Calculated properties

1. CuAu2In4 (R-3m): r2SCAN+rVV10 volume 21 Å³/atom
2. orthorhombic Ag3 Hf2 Ti1 Zr6 (Cmmm), +1.5% biaxial strain in the (001) plane: HSE06 hybrid DFT volume 21 Å³/atom
3. D019 WCo3, -1% uniaxial strain along [0001]: DFT-LDA magnetic moment 0.1 μB/atom
4. TaNbCo6 (Fm-3m), +3% biaxial strain in the (110) plane, other dimensions held: r2SCAN meta-GGA resistivity at 300 K 13 μΩ cm
5. orthorhombic Ga1 Lu3 O6 (Cmc21), at 12 GPa: PBEsol0 calculated smallest direct gap 6.073 eV
6. La3LuN2Se2F2 (Cm): r2SCAN meta-GGA electron effective mass 0.69 m_e
7. tetragonal Au2 Ga1 Mg1 (P4/mmm): DFT (PBEsol) bulk modulus 105 GPa
8. trigonal Cs2 F6 Pd1 (P-3m1): r2SCAN meta-GGA volume 19 Å³/atom [observed: Cs2 F6 Pd1 (Fm-3m): volume 20.25 Å³/atom (diffraction)]
9. tetragonal magnesium indium selenide (I-42m): TASK calculated band gap 2.4 eV
10. tetragonal Al1 Hg2 Li1 Se4 (I-4): r2SCAN meta-GGA lattice constant a 5.906 Å, lattice constant c 11.91 Å, density 6.003 g/cm³, mean distance to the nearest neighbour 2.485 Å
11. rhombohedral Al2 K1 Nb1 O6 (R3): DD-RSH-CAM calculated band gap 6.2 eV
12. orthorhombic ordered Cs0.5Rb1.5Te0.25Se0.75 (Fmm2): HSE06 hybrid DFT mean distance from Se to its 8 nearest neighbours 3.563 Å
13. orthorhombic Cd1 Pb3 S6 Sn2 (Amm2): HSE06 hybrid DFT calculated smallest direct gap 0.456 eV, hole mass (harmonic mean over directions) 0.208 m_e
14. TiLi2 (P6/mmm): BEEF-vdW formation energy 0.4 eV/atom
15. rhombohedral Al1 Mo3 Nb3 Pt1 (R3): DFT (PBEsol) (remark: doubtful) resistivity at 300 K 219 μΩ cm
16. tetragonal bismuth oxyselenide (I4/mmm): DFT-LDA (remark: without LO-TO splitting) highest zone-center phonon 442 cm-1